Simulation summary

Q: What does GGA-PBEsol give for LuCuO3 (Pbcm)?
A: The mean atomic volume is 11.5 Å³ per atom.

Q: What does HSE give for BaRhO3 (P63/mmc)?
A: The mean atomic volume is 14.2 Å³ per atom.

Q: What does GGA-PBEsol give for Hf2TaV3C4 (P-3m1)?
A: The mean atomic volume is 12.3 Å³ per atom.

Task: estimate the PBEsol+D3(BJ) result for Na5InF8 (I-4, no. 82).
Answer: mean atomic volume 11.4 Å³ per atom

Task: estimate the r²SCAN result for MnCo2Ge (Fm-3m) (-1.5% biaxial strain in the (001) plane).
Answer: mean atomic volume 11.3 Å³ per atom

Experiment gives Sr2Fe2O5 (Ima2) a volume of 13.57 Å³/atom (diffraction).
Task: estimate the rigid-ion Morse (force field) result for brownmillerite Sr2Fe2O5 (Pbcm, no. 57) (remark: doubtful: it relaxed to a cell whose proportions differ from the given one's by over 8%).
Answer: mean atomic volume 13.6 Å³ per atom

Task: estimate the PET-OMat-S (machine-learned potential) result for Pb2Si11C (Imm2).
Answer: mean atomic volume 21.1 Å³ per atom

Q: What does GGA-PBEsol give for Cs2SnBrCl3I2 (Cm, no. 8)?
A: The mean atomic volume is 36.4 Å³ per atom.

Q: What does GGA-PBEsol give for Cd3SnSe2Te2 (P4mm, no. 99)?
A: The mean atomic volume is 25.7 Å³ per atom.

Task: estimate the r²SCAN result for GeSiCSn (I2_12_12_1, no. 24).
Answer: mean atomic volume 17.9 Å³ per atom

Task: estimate the MACE-MPA-0 (machine-learned potential) result for W2Ni2AgAu (Imma, no. 74).
Answer: mean atomic volume 15.0 Å³ per atom

Q: What does MACE-MPA-0 (machine-learned potential) give for Cd5Be3S7Te (Cm) (-3% uniaxial strain along [010])?
A: The mean atomic volume is 21.8 Å³ per atom.

Experiment gives U3O8 (Cmcm) a volume of 15.27 Å³/atom (diffraction).
Q: What does rVV10+U give for U3O8 (Cmcm, no. 63)?
A: The mean atomic volume is 16.1 Å³ per atom.

Q: What does r2SCAN+rVV10 give for MgMnCuPt (F-43m) (remark: not the ground state)?
A: The mean atomic volume is 14.6 Å³ per atom.

Task: estimate the r²SCAN result for HgCdSeTe (Fmm2, no. 42).
Answer: mean atomic volume 32.2 Å³ per atom

Task: estimate the r2SCAN+D3(BJ) result for C5H3Br2N (Fmm2, no. 42).
Answer: mean atomic volume 14.4 Å³ per atom

Q: What does GGA-PBEsol give for Ba2La2O5 (P4/mmm, no. 123)?
A: The mean atomic volume is 20.0 Å³ per atom.

Q: What does SG4 give for V9MoW (Cm) (at 4.5 GPa)?
A: The mean atomic volume is 13.2 Å³ per atom.

Q: What does GGA-PBEsol give for KBi2 (Fd-3m, no. 227)?
A: The mean atomic volume is 34.7 Å³ per atom.

Q: What does AM05 give for MgPd2Ag (Fm-3m, no. 225)?
A: The mean atomic volume is 15.5 Å³ per atom.

Q: What does r²SCAN give for Sc3Zr2Co2 (C2/m, no. 12) (at 4 GPa)?
A: The mean atomic volume is 18.7 Å³ per atom.

Q: What does rVV10 give for C8H7ClO2Ru (P-1, no. 2) (remark: doubtful: the cell isn't fully relaxed)?
A: The mean atomic volume is 11.5 Å³ per atom.

Task: estimate the BLYP result for LiLuRhSb (F-43m).
Answer: mean atomic volume 18.7 Å³ per atom

Q: What does GGA-PBEsol give for Ga3AlN2Sb2 (Pm, no. 6)?
A: The mean atomic volume is 18.1 Å³ per atom.

Q: What does GGA-PBEsol give for MgZnO2 (P3m1, no. 156) (-3% strain applied along the [11-20] axis)?
A: The mean atomic volume is 11.7 Å³ per atom.

Experiment gives unstrained InSb (F-43m) a volume of 34.12 Å³/atom (diffraction).
Task: estimate the LDA result for wurtzite InSb (-2.4% strain applied along the [0001] axis).
Answer: mean atomic volume 32.7 Å³ per atom

As measured, unstrained Ba3SnO (Pm-3m) has a volume of 32.34 Å³/atom (diffraction).
Task: estimate the r²SCAN result for antiperovskite Ba3SnO (Pm-3m) (+1.2% biaxial strain in the (110) plane).
Answer: mean atomic volume 33.2 Å³ per atom

Task: estimate the GGA-PBEsol result for Mn2CoPd (P4/mmm).
Answer: mean atomic volume 12.9 Å³ per atom

Task: estimate the HSE result for K2MgCoH6 (P-3m1, no. 164).
Answer: mean atomic volume 14.3 Å³ per atom

Task: estimate the rev-vdW-DF2 result for Al3B4N4P3 (Imm2, no. 44).
Answer: mean atomic volume 10.7 Å³ per atom

Q: What does r²SCAN give for Zr3Si5C8 (P3m1, no. 156)?
A: The mean atomic volume is 12.6 Å³ per atom.

Q: What does rVV10 give for CSe2 (P4_2/mnm, no. 136) (at 1.5 GPa)?
A: The mean atomic volume is 25.6 Å³ per atom.